How well do first-principles methods describe Y8CoIn3 (P63mc)?

Lattice constant c. Calculations give 7.054 Å with PBE and 7.09 Å with r2SCAN. In the lab it is 7.007 Å (X-ray powder diffraction).

Lattice constant a. Calculations give 10.39 Å with PBE and 10.35 Å with r2SCAN. Experiment gives 10.368 Å (X-ray powder diffraction).